DFT results

HfZrO4 in P-4m2 / HSE06 / theoretical band gap: 5.97 eV
rocksalt InN in Fm-3m, ε_biax = -1.6% in the (110) plane / PET-OMAD-S (machine-learned potential) / minimum optical phonon frequency ω_min at the Γ point (imaginary modes negative): 292.1 1/cm
Li2HgSiSe2Te2 in Fmm2 / PBEsol / incompressibility: 32 GPa
SnSiGe2 in C2/m / HSE06 / formation energy: 0.07 eV/atom
Rb4RhO4 in C2/m / r2SCAN (remark: doubtful) / hole effective mass (harmonic mean over directions): 5.804 m_e
In4PNSb2 in R3m / HSE06 / theoretical band gap: 0.00 eV
Pb2HfNbO6 in R3m / SevenNet-l3i5 (machine-learned potential) / second-order elastic constant C44: 61.10 GPa / ν_H: 0.327 / longitudinal sound speed in the polycrystalline material: 4.682 km s⁻¹ / polycrystalline shear wave velocity: 2.376 km s⁻¹ / Debye temperature from elastic constants: 326.8 K
CaAl2Ge2 in P-3m1 / PBEsol / near-Fermi-level density of states (DOS, window half-width ≈ 0.2 eV): 0.122 states/eV per atom
Pt5In in P-62m, ε_biax = -0.8% in the (0001) plane / r2SCAN / minimum optical phonon frequency ω_min at the Γ point (imaginary modes negative): 49.45 1/cm
IrAg7 in Fm-3m, +3% biaxial strain in the (001) plane, other dimensions held / r2SCAN / minimum optical phonon frequency ω_min at the Γ point (imaginary modes negative): 60.45 1/cm
In2ScAlO6 in R-3 / PBEsol / directionally averaged long-wavelength refractive index: 2.168 / refractive index difference n_e − n_o: -0.183
SiO2 in P2_1 / PBEsol / total (electronic + ionic) dielectric constant: 4.0; vs experimental value: SiO2 (amorphous, fused silica): static permittivity 4 (DC)
MoRu in Pmmn / PBEsol / near-Fermi-level density of states (DOS, window half-width ≈ 0.2 eV): 0.978 states/eV per atom / average Fermi velocity: 4.133 10⁵ m/s / G_VRH: 118.0 GPa / Young's modulus (Voigt–Reuss–Hill average): 312.4 GPa / ν_H: 0.324 / longitudinal sound speed in the polycrystalline material: 6.315 km s⁻¹
V2Al in Cmcm / HSE06 (remark: without LO-TO splitting) / top zone-centre optical mode: 389 1/cm
BiSeO in I4/mmm / PBEsol / minimum optical phonon frequency ω_min at the Γ point (imaginary modes negative): 53.09 1/cm
La2SnPbO2 in P4mm / r2SCAN / mass per unit volume: 7.367 g/cm^3 / nearest-neighbor distance averaged over all atoms: 2.646 Å / average distance between Sn and its 4 nearest neighbours: 3.180 Å / average distance between Pb and its 4 nearest neighbours: 3.180 Å
Zn3In2O6 in R3m / HSE06 / theoretical direct band gap: 2.285 eV; vs experimental value: Zn3In2O6 (lamellar, wurtzite-type ZnO slabs interspersed with InO3 lamella, R-3m): band gap 2.6 eV
La2Ru4ZnGe3 in P-4m2 / MS1 / near-Fermi-level density of states (DOS, window half-width ≈ 0.2 eV): 0.436 states/eV per atom
HfTi3Ge2 in I4mm / PBEsol / incompressibility: 137 GPa
alpha-FeSi2 / PBEsol / volume per atom: 12.2 Å³/atom; vs experimental value: volume 12.88 Å³/atom (diffraction)
anti-K2NiF4-type Sr4Sb2O / optB86b-vdW+U / hole effective mass (harmonic mean over directions): 0.272 m_e
Co4SbAs3S4 in P1 / MS1 / formation energy: -0.49 eV/atom
NiSn in Pmmn / PET-MAD-S 1.6 (machine-learned potential) / volume per atom: 16.5 Å³/atom; vs experimental value: NiSn (P63/mmc): volume 18.18 Å³/atom (diffraction)
Fe2SiGe in P4/mmm / RPA@r2SCAN / mixing enthalpy with respect to Pm-3m FeSi and Pm-3m FeGe: 21.95 meV atom⁻¹